We ran PBE on Lu3Ni8Al in P63/mmc and found that its net magnetization is 0.00 Bohr magnetons per atom.

We ran PBE on monoclinic Al₂In₂YN₅ in Cm (+1% uniaxial strain parallel to [010]) and found that its unit cell dimension a is 11.40 Å, its lattice parameter b is 3.432 Å, its lattice constant c is 8.406 Å, its D_calc is 5.221 g cm⁻³, its nearest-neighbor distance averaged over all atoms is 1.999 Å and its minimum first-shell coordination distance d_min of Al is 1.897 Å.

When rhombohedral In₄Ni₁₀Re₅Sb in R3̄m is calculated with PBE, the largest single-site spin moment (m_max) is 1.080 Bohr magnetons.

When tetragonal IrRu₄ in I4/mmm is calculated with PET-OMat-S (machine-learned potential), the enthalpy of formation is 0.06 eV atom⁻¹.

When cubic SnPtCdLi in F4̄3m is calculated with r2SCAN, the atomic volume is 17.5 Å^3/atom.

When monoclinic ordered Zr₀.₅Ti₀.₅GeSi in P2 is calculated with RPBE, the density of states within about 0.4 eV of the Fermi energy is 0.371 states/eV per atom.

We ran Stillinger-Weber (force field) on HgZnS2 in P3m1 (+1% biaxial strain in the (10-10) plane) and found that its ΔE vs. the undeformed cell is 1.715 meV atom⁻¹ and its mean in-plane stress σ∥ (positive = tensile) is 1.211 GPa.

We ran PBE on triclinic ordered Be₅Zn₀.₅Cd₀.₅O₆ in P1 ((010) biaxial strain, ε = +3%) and found that its first-shell Be bond distance (max.) is 2.004 Å and its out-of-plane strain normal to (010) is -2.142 %.

When trigonal Ga₃B₃N₅P in P3m1 is calculated with PBE+D3(BJ), the unit cell dimension a is 2.777 Å, the lattice constant c is 17.37 Å, the D_calc is 4.904 g cm⁻³ and the nearest-neighbor distance averaged over all atoms is 1.737 Å.

We ran PBE on hexagonal ordered Ta₀.₅Nb₀.₅Co₂ in P6̄m2 ((0001) biaxial strain, ε = +2.4%) and found that its net magnetization is 0.35 Bohr magnetons per atom.

We ran MACE-MPA-0 (machine-learned potential) on tetragonal HfSrO₃ in P4/mbm and found that its enthalpy of formation is -3.54 eV atom⁻¹. When HfSrO3 (Pnma) is measured, the formation enthalpy is -1784 kJ/mol (298 K, Kubaschewski's thermochemical tables).

We ran PBE on hexagonal Sn₄Li₉ in P6₃/mmc ((0001) biaxial strain, ε = -0.8%) and found that its unit cell dimension a is 4.707 Å, its lattice constant c is 25.64 Å, its D_calc is 3.627 g cm⁻³, its nearest-neighbor distance averaged over all atoms is 2.802 Å, its minimum first-shell coordination distance d_min of Sn is 2.689 Å and its first-shell Sn bond distance (max.) is 3.321 Å.

We ran PBE on barium monoferrite (Fe₂BaS₄) (+1% uniaxial strain parallel to [100]) and found that its largest single-site spin moment (m_max) is 2.598 Bohr magnetons, its ΔE vs. the undeformed cell is 0.139 meV atom⁻¹ and its σ (uniaxial, tension positive) is 0.249 GPa.

When orthorhombic OsPBi in Pmn2₁ is calculated with r2SCAN+D3(BJ)+SOC (remark: doubtful: it includes the strain energy of another functional's geometry), the enthalpy of formation is -0.04 eV atom⁻¹.

When cubic RuSi in P2₁3 (lattice fixed to that of FeSi) is calculated with PBE (remark: doubtful: the gap is so narrow that the bands may be inverted), the CBM effective mass is 0.58 m₀.

When WMoP2Cl2 in P-6m2 is calculated with PBE+D3(BJ), the C33 is 69.20 GPa and the C44 is 28.17 GPa.

When fluorite-type SiO₂ is calculated with PBEsol, the enthalpy of formation is -1.68 eV atom⁻¹. As measured, SiO2 (alpha quartz, P3121) has a formation enthalpy of -3.1471 eV/atom.

When β-Co is calculated with r2SCAN, the net magnetization is 1.83 Bohr magnetons per atom. Measurements on it find a saturation moment per atom of 1.74 μB (fcc, saturation magnetization).

We ran HSE06 on orthorhombic PdKCsBr₄ in Pmmm (+6.75% shear deformation between [100] and [010]) and found that its computed Eg is 2.58 eV.

We ran PBE on hexagonal CoZr₂Sc₃ in P6₃/mmc and found that its enthalpy of formation is 0.00 eV atom⁻¹.

We ran PBEsol on hexagonal ordered Hf₀.₅Zr₀.₅N in P6̄m2 and found that its enthalpy of formation is -1.53 eV atom⁻¹.

We ran PBE on tetragonal ordered In₀.₅Al₀.₅Sb in P4̄m2 (ε_biax = +2% in the (110) plane, all other strains zero) (remark: doubtful: the gap is so narrow that the bands may be inverted) and found that its hole conductivity effective mass (directional harmonic mean) is 0.044 m₀.

We ran PBE on Zr2N2S in P63/mmc and found that its atomic volume is 14.8 Å^3/atom. In experiments on it, the volume is 14.47 Å³/atom (diffraction).

We ran PBE on trigonal ScGdO₃ in P3m1 (lattice fixed to that of LaScO₃) and found that its largest single-site spin moment (m_max) is 6.764 Bohr magnetons.